DFT results

According to LDA, rhombohedral HfVCSi [R3m] has a magnetic moment of 0.02 μB/atom.
At the GGA-PBE level, Sr3Mn8B6 [Fmmm] shows a magnetic moment of 0.96 μB/atom.
According to MS2, monoclinic Ge2Sc2STe4 [Cm] (remark: doubtful: it includes the strain energy of another functional's geometry) has a formation energy of -0.77 eV/atom.
At the GGA-PBEsol level, monoclinic Cs2PNO6 [Pm] shows a density of 3.021 g/cm³, a mean distance to the nearest neighbour of 1.702 Å, a lattice constant a of 5.087 Å, a lattice constant b of 6.000 Å, a lattice constant c of 7.681 Å and a β of the conventional cell of 107.5 °.
According to r²SCAN, MnFePtNi [Cmmm] has a density of states within about 0.2 eV of the Fermi level of 0.739 states/eV per atom, a spin polarisation near the Fermi level of -56.22 % and a largest spin moment on one atom of 3.634 μB.
According to HSE06@PBE, monoclinic La4Y2O9 [C2/m] has a calculated smallest direct gap of 5.776 eV.
According to GGA-PBE, monoclinic CdZn3S3Se [Cm] has a formation energy of -0.74 eV/atom.
At the MACE-MPA-0 (machine-learned potential) level, cubic Ni3Si [Pm-3m] shows a shear modulus (Hill average) of 96.77 GPa, a Young's modulus (Hill average) of 251.7 GPa, an elastic constant C11 of 292.1 GPa, an elastic constant C12 of 169.1 GPa, an elastic constant C44 of 131.2 GPa and a Poisson's ratio (Hill average) of 0.300. Experimentally, Ni3Si (Pm-3m) has a Young's modulus of 139.3 GPa.
At the rVV10 level, tetragonal MgPd6Au [P4/mmm] shows a density of states within about 0.2 eV of the Fermi level of 1.018 states/eV per atom.
At the GGA-PBEsol level, Ag5Cl3I2 [Immm] (+3% biaxial strain in the (001) plane) shows a lattice constant a of 4.167 Å, a lattice constant b of 5.890 Å, a lattice constant c of 19.01 Å, a density of 6.402 g/cm³, a mean distance to the nearest neighbour of 2.760 Å and a shortest distance from Cl to its first shell of neighbours of 2.707 Å.
At the r²SCAN level, TiSi [Cmmm] shows a lowest optical phonon at the zone centre (negative if imaginary) of 147.6 cm⁻¹.
According to GGA-PBEsol, trigonal Hf8Al4CN3 [P-3m1] has a formation energy of -1.09 eV/atom.
According to PBE+D3(BJ), trigonal In3GaSe4 [P3m1] has a hole mass (harmonic mean over directions) of 0.119 m_e, a shear modulus (Hill average) of 14.94 GPa, a Young's modulus (Hill average) of 37.94 GPa, an elastic constant C11 of 67.47 GPa and an elastic constant C12 of 21.17 GPa.
According to GGA-PBE, Pb2CdSn3Te6 [P4/mmm] (+1% uniaxial strain along [110]) has an energy relative to the unstrained cell of 1.027 meV/atom and a uniaxial stress, positive in tension of 0.963 GPa.
At the LDA level, Pt2NiZn [C2/m] (remark: without LO-TO splitting) shows a highest zone-center phonon of 263 cm-1.
According to RPBE, a sheet of CoTiO2Br2 (remark: doubtful) has an electron affinity of 5.67 eV.
According to PET-MAD-S 1.6 (machine-learned potential), orthorhombic Hf3ZrO8 [Pmm2] (-0.8% (100) biaxial strain) has a volume of 11.0 Å³/atom.
According to GGA-PBEsol, orthorhombic YNiPb3 [Cmmm] has a density of states within about 0.2 eV of the Fermi level of 0.434 states/eV per atom.
At the GGA-PBEsol level, wurtzite-derived MgGeN2 shows a static dielectric constant of 9.2.
At the r²SCAN level, orthorhombic ZrSnSi2O8 [Immm] (-4.5% (001) biaxial strain) shows an electron effective mass of 1.26 m_e.
At the HSE06@PBE level, monoclinic Al3B4N7 [Cm] (at 6 GPa) shows a calculated band gap of 3.61 eV.
According to vdW-DF-cx, rhombohedral AlCl3 [R-3c] has a calculated smallest direct gap of 3.273 eV.
At the PBE+D3(BJ) level, orthorhombic NaBiS2 [Fdd2] (remark: doubtful) shows an energy relative to the P4/mmm structure of -70.00 meV/atom.
At the PBE+D2 level, an ultrathin sheet of SiPH6F shows an electron effective mass of 0.58 m_e.
According to r²SCAN, Sc2MnS4 [Fd-3m] has a largest spin moment on one atom of 4.363 μB. Experimentally, it has an ordered moment of 5.27 μB (cubic spinel, single crystal, for Mn, 1.38 K, single-crystal neutron diffraction refinement).
At the GGA-PBEsol level, Fe2Pt3Ni3 [P4mm] (-2% biaxial strain in the (001) plane) shows a strain normal to the (001) plane of 2.529 %.
According to MACE-MPA-0 (machine-learned potential), Co2Ni2Cu4Al7 [P3m1] has a shear modulus (Hill average) of 48.93 GPa, a Young's modulus (Hill average) of 129.4 GPa, an elastic constant C11 of 188.7 GPa, an elastic constant C12 of 102.2 GPa, an elastic constant C13 of 65.54 GPa and an elastic constant C33 of 248.2 GPa.
According to PET-MAD-S 1.6 (machine-learned potential), rock-salt AlAs has a shear modulus (Hill average) of 50.37 GPa, a Young's modulus (Hill average) of 126.7 GPa and an energy relative to the P63/mmc structure of 28.82 meV/atom. When AlAs (F-43m) is measured, the shear modulus is 44 GPa and the Young's modulus is 116 GPa.
According to GGA-PBE, InGaN2 [P-4m2] (-2% biaxial strain in the (001) plane) has a strain normal to the (001) plane of 2.199 %.
At the GGA-PBE level, Fe4Co3 [R-3m] shows a magnetic moment of 2.16 μB/atom.
According to GGA-PBEsol, tetragonal CoNi2Al3 [P4/mmm] (under +6.75% shear between [100] and [001]) has a mean distance to the nearest neighbour of 2.415 Å, a shortest distance from Ni to its first shell of neighbours of 2.419 Å and a longest distance from Ni to its first shell of neighbours of 2.544 Å.
According to PET-OMat-S (machine-learned potential), rhombohedral Pb5S2Se3 [R-3m] (remark: without LO-TO splitting) has a highest zone-center phonon of 211 cm-1.